Calculated properties

Ba1 Cl6 Cs2 Eu1 in Fm-3m
functional: HSE06
calculated direct band gap: 2.73 eV

Al1 Lu1 N2 in R-3m
functional: HSEsol
calculated direct band gap: 3.39 eV
density ρ: 8.98 g/cm^3
energy above the convex hull of competing phases: 266 meV/atom

TlSb4F13 in I-4
functional: HSE06
calculated direct band gap: 6.15 eV

Ge2 Sb2 Se1 Te4 in P-3m1
functional: r2SCAN+D4
calculated direct band gap: 0.08 eV
experiment: Ge2 Sb2 Se1 Te4 (alloy, R-3m): band gap 0.59 eV (film, FTIR reflectance and ellipsometry)

calcite-type GaBO3 in R-3c
functional: r2SCAN0
calculated direct band gap: 7.82 eV
density ρ: 5.09 g/cm^3
energy above the convex hull of competing phases: -33 meV/atom

Ag1 Cu1 Se1 in Cmcm
functional: HSE06
calculated direct band gap: 0.68 eV

Fe2V2MoO11 in P3
functional: r2SCAN+U
calculated direct band gap: 2.39 eV

m-LaNbO4
functional: r2SCAN
calculated direct band gap: 4.40 eV
experiment: band gap 4.35 eV (monoclinic fergusonite, powder, UV-vis diffuse reflectance)

Tl3BiS3 in R3m
functional: HSE06
calculated direct band gap: 1.71 eV

Ba1 Cs1 La1 O6 W1 in R3
functional: HSE06
calculated direct band gap: 4.00 eV

Lu1 Na1 Se2 in P6_3/mmc
functional: HSE06
calculated direct band gap: 3.57 eV

NaCr2F6 in P1
functional: r2SCAN+U
calculated direct band gap: 0.98 eV

dolomite-type BaTi(BO3)2
functional: HSE06
calculated direct band gap: 4.23 eV

Br1 Cd1 Cl2 Rb1 in Cmmm
functional: HSE06
calculated direct band gap: 2.98 eV

IrVO4 in P2/c
functional: HSE06
calculated direct band gap: 0.41 eV

Ga1 Ge1 Na3 O5 in Pna2_1
functional: r2SCANh
calculated direct band gap: 4.23 eV
density ρ: 3.72 g/cm^3
energy above the convex hull of competing phases: 25 meV/atom

perovskite CaPbO3
functional: r2SCANh
calculated direct band gap: 1.78 eV
calculated band gap in the presence of spin-orbit coupling: 1.77 eV
density ρ: 7.26 g/cm^3
energy above the convex hull of competing phases: 15 meV/atom

NaSi2O4(OH) in P1
functional: HSE06
calculated direct band gap: 6.65 eV

Ca1 Ga2 Se4 in I-4
functional: HSE06
calculated direct band gap: 3.10 eV

K1 Sc1 Se4 Sr2 in C2/m
functional: HSE06
calculated direct band gap: 2.62 eV

LiBa2AgBi2 in P-6m2
functional: HSE06
calculated direct band gap: 0.34 eV
density ρ: 6.68 g/cm^3
energy above the convex hull of competing phases: 0 meV/atom

V2SiO4 in Fd-3m
functional: r2SCAN
calculated direct band gap: 1.54 eV

K2S2O7 in Imm2
functional: HSE06
calculated direct band gap: 7.09 eV

CaZnSe2 in I-42d
functional: HSEsol
calculated direct band gap: 2.59 eV
density ρ: 4.36 g/cm^3
energy above the convex hull of competing phases: 190 meV/atom